DFT results

Within PBEsol, rhombohedral ordered Sc0.5In0.5N (R-3m) is found to have a cell volume per atom of 11.9 A^3/atom.
Within rVV10, monoclinic GaBr2I (C2/m) (at 1 GPa) is found to have a cell volume per atom of 34.1 A^3/atom.
monoclinic Al4NP2As (Cm) was studied in MACE-MPA-0 (machine-learned potential), where its cell volume per atom equals 18.2 A^3/atom.
Within MACE-MPA-0 (machine-learned potential), tetragonal Cs2K2AuCl3 (P4/mmm) is found to have a cell volume per atom of 40.0 A^3/atom.
Within r2SCAN, orthorhombic InS (Pnnm) (-1.6% biaxial strain in the (001) plane) is found to have a cell volume per atom of 24.2 A^3/atom. Measurements on unstrained InS (Pnnm) find a volume of 23.29 Å³/atom (diffraction).
Within optB86b-vdW, orthorhombic Cl (Cmce) (at 4 GPa) is found to have a cell volume per atom of 21.0 A^3/atom. In experiments on Cl (Cmce) at ambient pressure, the volume is 27.53 Å³/atom (22 K, diffraction).
Within MACE-MPA-0 (machine-learned potential), tetragonal Li4Cu (I4/mmm) is found to have a cell volume per atom of 16.8 A^3/atom.
Within HSE06+D3, O (Cmcm) is found to have a cell volume per atom of 12.4 A^3/atom.